Simulation summary

At the HSE06 level, PtSi4C4Sn in P3m1 (+1.5% (11-20) biaxial strain) shows a computed VBM–CBM gap of 0.00 eV.

According to r2SCAN, Sc3As2S in Immm has a computed VBM–CBM gap of 0.00 eV.

At the LC-ωPBE level, Ca2TlIO6 in R3 shows a computed VBM–CBM gap of 9.04 eV.

At the HSE06 level, SnGe7Si4 in P1 shows a computed VBM–CBM gap of 0.91 eV.

According to HSE12s, Hf2SSe2Te in P3m1 (using the Ge2SSe2Te cell parameters) has a computed VBM–CBM gap of 0.00 eV.

According to rVV10, niobium ditelluride in R3m has a computed VBM–CBM gap of 0.00 eV. Experiment gives NbTe2 (C2/m) a band gap of 0 eV (a metal, no gap).

At the DSH level, Cd5STe4 in Imm2 shows a computed VBM–CBM gap of 1.61 eV.

According to HSE12, TiTa2Nb3C3 in R3 has a computed VBM–CBM gap of 0.00 eV.